Computed values

With DD-PBE0, we obtain for F6KNaTi in P312 a calculated Eg (direct) of 11.39 eV.
Calculations on BeCdSe2 in P-4m2 (-0.5% biaxial strain in the (001) plane) with HSE06 hybrid DFT yield a calculated Eg (direct) of 2.494 eV.
Calculations on CaCd2Sb2 in P-3m1 (P = 6 GPa) with HSE06 hybrid DFT yield a calculated Eg (direct) of 1.101 eV.
Calculations on ordered Sb2S0.5Se1.5Te in R3m with DFT-LDA yield a calculated Eg (direct) of 0.354 eV.
With HSE12s, we obtain for AsCa4OSb in I4mm (under biaxial strain of +1.6% in the (100) plane) a calculated Eg (direct) of 1.954 eV.
Experimentally, YNbO4 (C2/c) has an optical gap of 4.4 eV (at an unstated temperature, from Tauc plots of transmittance, on a single crystal). Calculations on YNbO4 in P2/c with r2SCAN meta-GGA yield a calculated Eg (direct) of 4.194 eV.
In experiments on unstrained GeMgP2 (sphalerite, F-43m), the band gap is 2.0 eV. With HSE06 hybrid DFT, we obtain for chalcopyrite GeMgP2 (under biaxial strain of +1% in the (100) plane) a calculated Eg (direct) of 2.175 eV, an E_strained − E_unstrained of 1.428 meV/atom and an average in-plane stress (σxx + σyy)/2 (tensile > 0) of 1.026 GPa.
Calculations on ordered In0.25Al0.75N in R3m (under biaxial strain of +2.4% in the (0001) plane) with HSE06 hybrid DFT yield a calculated Eg (direct) of 2.538 eV.